Computed values

We ran DFT-HSE06 on Fe5SiAs (No. 123) and found that its net magnetization is 1.92 Bohr magnetons per atom.
We ran DFT-r2SCAN on MnAg2AuS4 (I-42m) (+0.5% biaxial strain in the (001) plane) and found that its net magnetization is 0.26 Bohr magnetons per atom.
When BaSrCrTaO6 (F-43m) is calculated with DFT-r2SCAN (remark: not the ground state), the net magnetization is 0.30 Bohr magnetons per atom.
When the Mn-Cu-Zn compound MnCuZn6 (No. 123) (+1% biaxial strain in the (001) plane) is calculated with r2SCAN+rVV10, the net magnetization is 0.42 Bohr magnetons per atom.
When the molybdenum ruthenium iridium oxide MoRuIrO6 (No. 156) (+1% biaxial strain in the (0001) plane) is calculated with DFT (LDA), the net magnetization is 0.20 Bohr magnetons per atom.
We ran HISS on Li3CeBi2 (P-3m1) (-0.75% biaxial strain in the (10-10) plane) and found that its net magnetization is 0.17 Bohr magnetons per atom.
We ran DFT-HSE06 on Mg2NiAu (Fm-3m) (on the lattice of Mg2NiCu) and found that its net magnetization is 0.00 Bohr magnetons per atom.
We ran DFT-PBEsol on L12-ordered Fe3Pt (+2.4% biaxial strain in the (110) plane, other dimensions held) and found that its net magnetization is 2.12 Bohr magnetons per atom. As measured, unstrained Fe0.75Pt0.25 (Pm-3m) has a saturation moment per atom of 2.15 μB.